First-principles data

[vdW-DF2] hexagonal CaLa2Ag3Au3 [P-62m, #189]: density of states within about 0.4 eV of the Fermi level = 0.668 states/eV per atom
[LDA] tetragonal Mo5Pt4(110) surface [I4/mmm, #139], 11.8 Å film: work function = 4.52 eV
[HSE12] In2CoNiSb2 [R3m]: density of states within about 0.2 eV of the Fermi level = 0.201 states/eV per atom
[r2SCAN] monoclinic BaAgBiTe3(010) surface [P21/m, #11], 4.5 Å film: calculated band gap = 1.56 eV
[r2SCAN] tetragonal Ca4BiTe2I [I4/mmm, #139], neutral point defect I_Ca (next to 2 Bi, 2 I and 2 Te), 32-atom cell, from the pure elements (remark: doubtful: it includes the strain energy of another functional's geometry): formation energy = 3.88 eV
[r2SCAN+SOC] Y2AuCuSi2 [P-6m2], (11-20) surface, 8.3 Å film (remark: doubtful): density of states within about 0.2 eV of the Fermi level = 0.233 states/eV per atom
[DD-RSH-CAM] monoclinic La4Y2O9 [Cm, #8], neutral point defect V_La (site 1 of 4), 30-atom cell: calculated gap between filled and empty levels = 3.872 eV, net spin moment of the cell = 3 μB, largest spin moment on one atom = 0.862 μB
[rev-vdW-DF2] CaRhBi [Pnma], (010) surface, 4.7 Å film (remark: doubtful: it includes the strain energy of another functional's geometry): surface energy = 0.66 J/m²
[PBEsol] VSn, (10-11) film, about 8 Å thick, with Pb for the outermost Sn: net magnetic moment = 0.02 μB per atom
[mBEEF] MoCu2Al6 [P-3m1], neutral Cu-on-Mo antisite, 36-atom cell: density of states within about 0.4 eV of the Fermi level = 0.365 states/eV per atom
[HSE06] monoclinic Ga2BP3(010) surface [Cm, #8], 10.9 Å film: electron affinity = 4.72 eV
[HSE06] tetragonal HfTiGe [P4/nmm, #129], neutral point defect V_Ge, 24-atom cell, from the pure elements (remark: doubtful: it includes the strain energy of another functional's geometry): formation energy = 4.34 eV
[PBEsol] tetragonal V2Pt9Zn [P4/mmm, #123], neutral point defect Vac_Pt (site 3 of 4), 48-atom cell, from the pure elements: formation energy = 1.86 eV
[PET-OMAD-S (machine-learned potential)] orthorhombic Ta4Mo2Zn3Ga [Amm2, #38]: volume = 15.4 Å³ per atom
[HSE03] rhombohedral TiSn3S7Se [R3m, #160], point defect Bi_Sn, 1 in 6: calculated gap between filled and empty levels = 0.000 eV
[r2SCAN+D3(BJ)] tetragonal Sc5Ag4Zn(110) surface [P4/mmm, #123], 7.2 Å film: density of states within about 0.2 eV of the Fermi level = 1.035 states/eV per atom
[HSE06] RhPd3 [I4/mmm], (100) surface, 7.7 Å film (remark: doubtful): work function = 5.02 eV
[PBEsol] rhombohedral CsCrSe2(11-20) surface [R-3m, #166], 9.6 Å film: largest spin moment on one atom = 3.045 μB
[HSE12s] PtSnMoS6 [P312], sheet, 1 layer: calculated band gap = 0.59 eV
[LDA] monoclinic ScSe2(001) surface [C2/m, #12], 5.2 Å film: electron affinity = 4.43 eV
[MACE-MPA-0 (machine-learned potential)] trigonal Hf2Nb4CN5 [P3m1, #156], neutral point defect V_Nb (site 1 of 4), 48-atom cell, from the pure elements: formation energy = 3.81 eV
[PBEsol] tetragonal V2Ru4GaSi [P42/mmc, #131]: formation energy = -0.49 eV per atom
[PET-OMat-S (machine-learned potential)] monoclinic Ga2AlAs2Sb [Pm, #6], neutral point defect V_Al (next to 3 As and 1 Sb), 24-atom cell, from the pure elements: formation energy = 2.86 eV
[r2SCAN+D4] trigonal MgLa3Al2(10-10) surface [P-3m1, #164], 9.3 Å film: work function = 3.21 eV
[r2SCAN] monoclinic La6CO5 [C2/m, #12], neutral point defect O_i, 36-atom cell: largest shift of a host atom = 0.361 Å
[LDA] Ti4Ni4GeSi3 [Pm] (remark: doubtful: the average over energy may be far from the value at the Fermi level itself, and can even change the other way): density of states within about 0.4 eV of the Fermi level = 0.505 states/eV per atom
[PBEsol] Mg3BN3 [P4/mmm], Ag substituting for Mg (4-fold site), 1 in 24 (remark: doubtful: the moment doesn't fit the electron count, so bands are partly filled on this k-mesh): calculated widest gap near the Fermi level = 0.445 eV, calculated gap between filled and empty levels = 0.000 eV
[BEEF-vdW] NiYb [Pnma] (remark: doubtful: it includes the strain energy of another functional's geometry): formation energy = -0.30 eV per atom [expt.: formation enthalpy -56 kJ/mol (direct reaction calorimetry)]
[sX-LDA] orthorhombic HgSe(100) surface [Pmn21, #31], 7.9 Å film (remark: doubtful: a label or description may not fit the structure that was computed): ionization potential = 5.74 eV [expt.: HgSe (F-43m): ionisation energy 5.8 eV (photoelectric threshold)]
[r2SCAN+D3(BJ)] CdHgAsBr [Pmma], sheet, 1 layer: formation energy = -0.42 eV per atom
[PBEsol] Hg3Te2Se [Pm]: volume = 32.8 Å³ per atom
[WC] ZnSnF6 [R-3], (10-10) surface, 7.6 Å film: ionization potential = 7.97 eV